DFT results

With DFT-PBE, we obtain for hexagonal NaW2CN2 in P63/mmc a net magnetization of 0.00 Bohr magnetons per atom.

Calculations on trigonal LiTlO in P3m1 with r²SCAN with spin-orbit coupling yield a valley splitting Δ_v of the valence band edge at the r²SCAN level of 10 meV.

With DFT-r2SCAN, we obtain for LiGe in P4/mmm a net magnetization of 0.00 Bohr magnetons per atom.

With RPBE against the same mixture, we obtain for rhombohedral lead hafnium oxide in R3c (compare: mixture) a RPBE energy relative to the mixture of competing phases of 18 meV atom⁻¹.

Calculations on MgV2Se4 in I41/amd with DFT-r2SCAN yield a theoretical band gap of 0.27 eV.

With DFT-r2SCAN, we obtain for Y2NCl3 in C2/c a D_calc of 3.76 g/cc, an energy above the convex hull of competing phases of -27 meV atom⁻¹ and a cohesion energy of 5.28 eV/atom.

With PBE0, we obtain for cubic KAtF6 in Fm-3m a net magnetization of 0.00 Bohr magnetons per atom.

Calculations on trigonal Pb2Bi2Te4S in P-3m1 with DFT-HSE06 yield a theoretical band gap of 0.96 eV.

As measured, Sb2O3 (Fd-3m) has an optical gap of 4.0 eV (roughly, for indirect transitions, at an unstated temperature, by optical measurements). With DFT-PBE, we obtain for orthorhombic antimony sesquioxide in Pmn21 a theoretical band gap of 3.17 eV.

With DFT-PBE, we obtain for tetragonal CsCr2OF5 in I41md a D_calc of 4.21 g/cc, an energy above the convex hull of competing phases of 33 meV atom⁻¹ and a cohesion energy of 4.56 eV/atom.

Calculations on tetragonal TaZnGa in P4122 with DFT-r2SCAN yield a formation energy per atom of -0.25 eV/atom.

With HSEsol, we obtain for orthorhombic LiSrBi in Pnma a theoretical E_g (direct) of 1.01 eV, a theoretical E_g^SOC of 0.45 eV, a D_calc of 5.99 g/cc and an energy above the convex hull of competing phases of -83 meV atom⁻¹.

Calculations on tetragonal CsLuOF2 in P4/mmm with DFT-PBE yield a formation energy per atom of -3.19 eV/atom.

Calculations on rhombohedral HgPtF6 in R-3 with DFT-HSE06 yield a theoretical band gap of 3.96 eV.

Calculations on tetragonal LiCuFe2Te4 in I-42m with DFT-r2SCAN yield a r2SCAN saturation magnetization μ_0M_s of 0.00 T.

With r²SCAN+rVV10, we obtain for TlBiCdSe3 in R3m a net magnetization of 0.00 Bohr magnetons per atom.

With DFT-r2SCAN, we obtain for tetragonal LiMnBi in P4/nmm a formation energy per atom of -0.35 eV/atom.

With rev-vdW-DF2, we obtain for NaOs2O2Br6 in Immm a D_calc of 5.96 g/cc, an energy above the convex hull of competing phases of -18 meV atom⁻¹ and a DOS at the Fermi level of 0.61 per eV per atom.

With DFT-HSE06, we obtain for trigonal CaZn2N2 in P-3m1 a net magnetization of 0.00 Bohr magnetons per atom.

With r²SCAN+rVV10, we obtain for cubic KTiF3 in Pm-3m a volume of 14.5 A^3/atom.

With DFT-r2SCAN, we obtain for double perovskite Dy2CoTiO6 a formation energy per atom of -3.24 eV/atom.

Calculations on orthorhombic BaCdO2 in Pnma with DFT-r2SCAN yield a D_calc of 6.91 g/cc, an energy above the convex hull of competing phases of -22 meV atom⁻¹ and a cohesion energy of 4.25 eV/atom.

Calculations on glaserite-type tripotassium sodium diselenate in P-3m1 with DFT-HSE06 yield a net magnetization of 0.00 Bohr magnetons per atom.

With DFT-PBE, we obtain for orthorhombic BaSrSm2Se4S in Cmc21 (remark: 4f levels left out) a theoretical E_g (direct) of 1.54 eV.